Computed values

SevenNet-0 (machine-learned potential) gives Zn2HfSiO6 (space group #146) a c44 of 92.81 GPa.
EAM (force field) gives Fe2Pt3Ni3 (space group #115) an isotropic shear modulus μ (Hill approximation) of 53.05 GPa, a Young's modulus E in the Hill approximation of 145.9 GPa, a c11 of 229.8 GPa, a c12 of 178.6 GPa, a c13 of 177.4 GPa and a c33 of 230.4 GPa.
GFN1-xTB (tight binding) predicts that In2AsP (space group #115) has a V/N of 27.2 Å³/atom.
GLLB-SC predicts that Ga2AlN3 (space group #156) (shear strain of +2.25% between the [1-100] and [0001] directions) has a hole eff. mass (directional harmonic avg.) of 0.542 m0.
LDA gives LaSe (space group #225) (lattice parameters set to LaS values) an electronic density of states near the Fermi level (within about 0.2 eV) of 0.449 states/eV per atom, a Fermi velocity averaged over the Fermi surface of 9.111 10⁵ m/s, an isotropic shear modulus μ (Hill approximation) of 40.39 GPa, a Young's modulus E in the Hill approximation of 109.8 GPa, a c11 of 327.8 GPa and a c12 of 31.00 GPa.
SevenNet-l3i5 (machine-learned potential) predicts that Si8C5Ge3 (space group Pm) (remark: without LO-TO splitting) has a highest optical phonon frequency at Γ of 889 1/cm.
r2SCAN gives CSi7 (space group #38) (under biaxial strain of +1.2% in the (100) plane) an electronic density of states near the Fermi level (within about 0.2 eV) of 0.053 states/eV per atom, a strain energy per atom of 3.922 meV/atom and a direction-averaged in-plane stress σ_ip (positive for tension) of 2.985 GPa.
PBEsol predicts that BaZrO3 (space group #140) (uniaxial strain ∥ [001]: -1%) has a V/N of 14.6 Å³/atom. As measured, unstrained BaZrO3 (Pm-3m) has a volume of 14.73 Å³/atom (diffraction).
PET-OMat-S (machine-learned potential) predicts that Al4NPSb2 (space group #160) has a c11 of -108.6 GPa, a c12 of 235.7 GPa, a c13 of 43.86 GPa, a c33 of 147.3 GPa and a c44 of 10.32 GPa.
PBEsol predicts that BaTaSbO6 (space group #216) (lattice parameters set to SrTaSbO6 values) has an average nearest-neighbor distance of 2.058 angstrom and an average of the 12 shortest interatomic distances from the Ba site of 2.785 angstrom.
optB86b-vdW gives Mn3Co3GaSi (space group #99) a V/N of 11.2 Å³/atom.
PBE gives β-Si3N4 (initially P63/m) a V/N of 10.6 Å³/atom. Experimentally, it has a volume of 10.40 Å³/atom (295 K, diffraction).
PET-OMAD-S (machine-learned potential) gives In2PSb (space group #115) a c44 of 18.07 GPa.
B3LYP gives SiSn (space group #51) a calculated band-gap energy of 0.40 eV.
PBEsol gives NbP (space group #109) (uniaxially strained by +3% along [001], zero transverse strain) a strain energy per atom of 10.14 meV/atom and a tension-positive uniaxial stress of 7.346 GPa.
PET-MAD-S 1.6 (machine-learned potential) gives GeAs2S2Te2 (space group #119) a heat of formation of 0.13 eV/atom.
LDA gives Li2PdIn (space group #216) (under an applied pressure of 5 GPa) a V/N of 14.2 Å³/atom.
LDA predicts that tetragonal TiH2 (under biaxial strain of -0.8% in the (001) plane) has an electronic density of states near the Fermi level (within about 0.2 eV) of 0.463 states/eV per atom and a Fermi velocity averaged over the Fermi surface of 2.149 10⁵ m/s.
revTPSS gives CdHgPF (space group P-6m2) an electronic density of states near the Fermi level (within about 0.2 eV) of 0.138 states/eV per atom.
HSE06 predicts that BaHfTi2O7 (space group #74) (under an applied pressure of 4 GPa) has a calculated min. direct gap of 4.133 eV.
LDA gives GaAlP2 (space group #160) (under biaxial strain of -1.2% in the (0001) plane) a strain energy per atom of 3.681 meV/atom and a direction-averaged in-plane stress σ_ip (positive for tension) of -2.518 GPa.
revPBE gives Ba2TiSnO6 (space group #123) (ε_biax = -3% in the (001) plane, all other strains zero) a calculated min. direct gap of 2.991 eV.
PBEsol gives PtInSn (space group #216) (uniaxial strain ∥ [001]: +2.4%) an electronic density of states near the Fermi level (within about 0.2 eV) of 0.318 states/eV per atom, a Fermi velocity averaged over the Fermi surface of 10.31 10⁵ m/s, a strain energy per atom of 3.648 meV/atom and a tension-positive uniaxial stress of 2.213 GPa.
PET-OMat-S (machine-learned potential) predicts that PbSi7C8 (space group #156) (under an applied pressure of 5 GPa) has a V/N of 11.1 Å³/atom.
HSE06 gives Ge3Si (space group #160) (under biaxial strain of -3% in the (10-10) plane) a calculated band-gap energy of 0.70 eV.
r2SCAN predicts that Zn3P2 (space group #206) has an a-axis length of 11.34 angstrom, a mass density of 4.697 g/cm³ and an average nearest-neighbor distance of 2.357 angstrom. In experiments on Zn3P2 (tetragonal, P42/nmc), the density is 4.55 g/cm³ (286 K).
PBEsol predicts that TiCo (space group #221) (remark: not the ground state) has an electronic density of states near the Fermi level (within about 0.2 eV) of 1.066 states/eV per atom, a Fermi velocity averaged over the Fermi surface of 3.224 10⁵ m/s and a maximum site-projected spin moment of 0.750 Bohr magnetons.
PBE gives SnSb2Te4 (space group I-4m2) a heat of formation of -0.08 eV/atom. Experiment gives SnSb2Te4 (R-3m) a formation enthalpy of -143.6 kJ/mol (298 K, EMF measurements).
HSE06@PBE gives AlCl2 (space group Pnna) (on the lattice of GaCl2) a calculated band-gap energy of 4.12 eV.
r2SCAN gives CsSrCl3 (space group Cm) (+1.5% uniaxial strain along [100]) a calculated band-gap energy of 5.73 eV.
r2SCAN gives Mn2PI (space group #156) (remark: not the ground state) an electronic density of states near the Fermi level (within about 0.2 eV) of 0.608 states/eV per atom, a Fermi velocity averaged over the Fermi surface of 1.831 10⁵ m/s, a spin polarization near the Fermi level of -73.25 % and a maximum site-projected spin moment of 4.338 Bohr magnetons.
PBEsol predicts that SrCaTa2O6 (space group #44) (under biaxial strain of -3.6% in the (001) plane) has an electronic density of states near the Fermi level (within about 0.2 eV) of 0.280 states/eV per atom, a strain energy per atom of 30.09 meV/atom and a direction-averaged in-plane stress σ_ip (positive for tension) of -10.90 GPa.